Simulation summary

When GaAl2As3 (P3m1) (on the lattice of GaAl2P3) is calculated with SevenNet-0 (machine-learned potential), the elastic constant C44 is 20.96 GPa, the Poisson's ratio (Hill average) is 0.393, the longitudinal speed of sound in a polycrystal is 5.438 km/s, the transverse speed of sound in a polycrystal is 2.285 km/s and the elastic Debye temperature is 279.5 K. We ran DFT-PBEsol on SrIn2Ag (P4/mmm, No. 123) and found that its volume is 24.7 Å³/atom. We ran DFT-PBEsol on Co3Ag (Pmmm) (-3% biaxial strain in the (001) plane) (remark: doubtful) and found that its energy relative to the unstrained cell is 17.42 meV/atom. We ran DFT-PBEsol on bcc Nb and found that its bulk modulus is 180 GPa. When it is measured, the bulk modulus is 170.2 GPa (bcc). When Ge9Si (R3m) (-0.5% biaxial strain in the (0001) plane) is calculated with Tersoff (force field), the energy relative to the unstrained cell is 0.667 meV/atom and the mean in-plane stress, positive in tension is -0.960 GPa. We ran DFT-PBEsol on Sc3C2I (P-3m1, No. 164) and found that its elastic constant C44 is 54.67 GPa, its Poisson's ratio (Hill average) is 0.221, its longitudinal speed of sound in a polycrystal is 6.401 km/s, its transverse speed of sound in a polycrystal is 3.832 km/s and its elastic Debye temperature is 495.8 K. When InN (F-43m) is calculated with DFT-PBEsol, the Vickers hardness (empirical estimate) is 7.966 GPa, the longitudinal speed of sound in a polycrystal is 5.454 km/s, the transverse speed of sound in a polycrystal is 2.767 km/s and the elastic Debye temperature is 370.1 K. In experiments on InN (P63mc), the nanoindentation hardness is 8.8 GPa (295 K, nanoindentation on the basal faces) and the Debye temperature is 660 K (298 K). When MnSeO4 (Cmcm, No. 63) (ferromagnetic) is calculated with DFT-PBEsol, the lattice constant a is 5.572 Å, the lattice constant b is 8.362 Å, the lattice constant c is 6.714 Å, the density is 4.202 g/cm³ and the mean distance to the nearest neighbour is 1.737 Å. As measured, MnSeO4 (α, NiSO4 type, Cmcm) has a density of 4.311 g/cm³ (X-ray density). When SnGeO4 (P2/c) (-3.6% biaxial strain in the (100) plane) is calculated with GW (G0W0 from PBE), the calculated band gap is 3.86 eV. When L12 Ni3Mn (Pm-3m, No. 221) (biaxial ε∥ = +0.5%, (111) plane) is calculated with DFT-PBEsol, the density of states within about 0.2 eV of the Fermi level is 1.117 states/eV per atom, the spin polarisation near the Fermi level is 9.29 %, the largest spin moment on one atom is 3.078 μB, the energy relative to the unstrained cell is 0.688 meV/atom and the mean in-plane stress, positive in tension is 2.205 GPa. In the lab, unstrained Ni3Mn (Pm-3m) shows an ordered moment of 3.2 μB (for Mn, ordered alloy). We ran DFT-PBE on CaGa2P2 (P63/mmc, No. 194) (under biaxial strain of +2.4% in the (0001) plane, other dimensions fixed) (remark: without LO-TO splitting) and found that its highest zone-center phonon is 298 cm-1. When HfWO5 (I4mm) (at 4 GPa) is calculated with DFT (r2SCAN), the change in volume is -2.868 %. When ordered Hf0.5Ti0.5N (P-6m2, No. 187) (under uniaxial strain of +2% in the [1-100] direction) is calculated with DFT-PBEsol, the lattice constant a is 3.071 Å, the lattice constant c is 5.210 Å, the density is 10.05 g/cm³, the mean distance to the nearest neighbour is 2.165 Å, the shortest distance from Hf to its first shell of neighbours is 2.213 Å and the longest distance from Hf to its first shell of neighbours is 2.237 Å. We ran DFT-PBEsol on Li3V3S5Se (Cm, No. 8) (biaxial ε∥ = +0.75%, (001) plane) and found that its volume is 14.9 Å³/atom. When hexagonal La2O3 (P-3m1, No. 164) (under uniaxial strain of -2% in the [0001] direction) is calculated with PET-OMat-S+D3(BJ) (machine-learned potential), the volume is 16.0 Å³/atom. In the lab, unstrained La2O3 (Ia-3) shows a volume of 18.62 Å³/atom (diffraction). We ran DFT-PBE on α-Na2MoO4 (biaxial ε∥ = -1.5%, (111) plane) and found that its lattice constant a is 9.163 Å, its density is 3.557 g/cm³, its mean distance to the nearest neighbour is 1.961 Å, its shortest distance from Na to its first shell of neighbours is 2.400 Å, its longest distance from Na to its first shell of neighbours is 2.444 Å and its strain normal to the (111) plane is 1.236 %. Experimentally, unstrained Na2MoO4 (Fd-3m) has a = 9.109 Å (298 K, time-of-flight neutron powder diffraction). Experimentally, unstrained Na2MoO4 (cubic, H1_1 type, Fd-3m) has a density of 3.6 g/cm³. We ran DFT-PBEsol on Cu6S2HCl (C2) and found that its mean distance from the Cu site to its first shell of neighbours is 2.074 Å. We ran optB86b-vdW on ordered Sc0.5Al0.5N (Pna21, No. 33) (remark: doubtful: it includes the strain energy of another functional's geometry) and found that its energy relative to the P3m1 structure is -66.67 meV/atom. When NiWO4 (P2/c, No. 13) (antiferromagnetic order between adjacent (100) planes) is calculated with vdW-DF, the magnetic moment is 0.00 μB/atom. We ran DFT (r2SCAN) on Rb2Mn3ZrF12 (R-3m, No. 166) and found that its largest spin moment on one atom is 4.610 μB. When a sheet of CuF2 (lattice fixed to that of AgF2) is calculated with DFT-PBEsol, the ionization potential is 7.75 eV. When PdCoNi2 (P-6m2, No. 187) is calculated with DFT (LDA), the density of states within about 0.2 eV of the Fermi level is 1.232 states/eV per atom, the mean Fermi velocity is 2.782 10⁵ m/s, the spin polarisation near the Fermi level is -70.40 % and the largest spin moment on one atom is 1.815 μB. When Ta3SbO10 (Pm) is calculated with DFT-PBE, the shortest distance from Sb to its first shell of neighbours is 1.939 Å and the longest distance from Sb to its first shell of neighbours is 2.150 Å. We ran CHGNet 0.3.0 (machine-learned potential) on Ru4Ir3 (P3m1, No. 156) (under uniaxial strain of -0.75% in the [11-20] direction) and found that its volume is 14.2 Å³/atom. When B-beta CsSnI3 is calculated with HSE06+D3(BJ), the calculated smallest direct gap is 0.990 eV. When ordered KCuCl1.5Br1.5 (Cm, No. 8) is calculated with PET-OMat-S (machine-learned potential), the formation energy is -1.11 eV/atom. When cubic GeSe is calculated with DFT-PBEsol, the volume is 21.4 Å³/atom. Measurements on GeSe (Pnma) find a volume of 22.57 Å³/atom (diffraction). When RuAs4 (P21/c) is calculated with DFT-PBE, the shortest distance from As to its first shell of neighbours is 2.442 Å and the longest distance from As to its first shell of neighbours is 2.608 Å. We ran DFT (r2SCAN) on A15 Mo3Si (Pm-3n, No. 223) and found that its volume is 14.6 Å³/atom. Measurements on it find a volume of 14.58 Å³/atom (diffraction). When anatase-type ZrO2 (I41/amd) (+3% biaxial strain in the (001) plane, other dimensions held) is calculated with GW (G0W0 from PBE), the calculated band gap is 5.30 eV. Experiment gives unstrained ZrO2 (P21/c) a band gap of 5.5 eV. We ran GLLB-SC on double perovskite Sr2ZnWO6 (P21/c, No. 14) (under uniaxial strain of +1.5% in the [010] direction) and found that its electron effective mass is 2.52 m_e. We ran DFT-PBE on Na2TaNbO6 (Amm2) (+0.8% uniaxial strain along [010]) and found that its volume is 12.7 Å³/atom.